First-principles data

| Crystal | Space group | System | Method | Result | experiment |
|---|---|---|---|---|---|
| Zn2Au2La | I4/mmm | - | r²SCAN | a-axis length 4.181 Å; lattice parameter c 11.94 Å; volumetric mass density 10.56 g cm⁻³; average nearest-neighbor distance 2.752 Å; shortest La nearest-neighbour distance 3.272 Å; longest La bond length in the first coordination shell 3.272 Å | - |
| ThNa2P2 | P-3m1 | +3% strain applied along the [0001] axis | r²SCAN | a-axis length 4.362 Å; lattice parameter c 7.599 Å; volumetric mass density 4.507 g cm⁻³; average nearest-neighbor distance 2.861 Å; shortest P nearest-neighbour distance 2.837 Å; longest P bond length in the first coordination shell 3.200 Å | - |
| VZr2N3 | C2/m | - | r²SCAN | a-axis length 5.522 Å; b lattice parameter 9.433 Å; lattice parameter c 3.208 Å; volumetric mass density 6.724 g cm⁻³; average nearest-neighbor distance 2.228 Å; V–neighbour distance averaged over the 6 closest atoms 2.237 Å | - |
| η-Sn4Au | Ccce | ε_biax = -0.8% in the (010) plane | r²SCAN | a-axis length 6.438 Å; b lattice parameter 12.13 Å; lattice parameter c 6.481 Å; volumetric mass density 8.818 g cm⁻³; average nearest-neighbor distance 2.883 Å; shortest Sn nearest-neighbour distance 2.883 Å | Sn4Au (Ccce): a = 6.547, b = 11.757, c = 6.496 Å (X-ray diffraction, on the paper's own axes); unstrained Sn4Au (η, PtSn4 type, Aea2): density 9.2 g/cm³ |
| CdMgSTe | R3m | ε_biax = +1% in the (0001) plane | r²SCAN | a-axis length 4.358 Å; lattice parameter c 21.26 Å; volumetric mass density 4.222 g cm⁻³; average nearest-neighbor distance 2.616 Å; shortest S nearest-neighbour distance 2.556 Å; longest S bond length in the first coordination shell 2.578 Å | - |
| Ga3InP3As | Amm2 | +0.5% strain applied along the [001] axis | HSE | a-axis length 3.970 Å; b lattice parameter 7.951 Å; lattice parameter c 11.33 Å; volumetric mass density 4.569 g cm⁻³; average nearest-neighbor distance 2.398 Å; shortest As nearest-neighbour distance 2.471 Å | - |
| HfZnCu2S4 | I-42m | ε_biax = +0.8% in the (001) plane | r²SCAN | a-axis length 5.494 Å; lattice parameter c 10.50 Å; volumetric mass density 5.231 g cm⁻³; average nearest-neighbor distance 2.329 Å; shortest S nearest-neighbour distance 2.312 Å; longest S bond length in the first coordination shell 2.412 Å | - |
| Ta3CN2 | Amm2 | - | r²SCAN | a-axis length 2.923 Å; b lattice parameter 9.184 Å; lattice parameter c 5.194 Å; volumetric mass density 13.88 g cm⁻³; average nearest-neighbor distance 2.091 Å | - |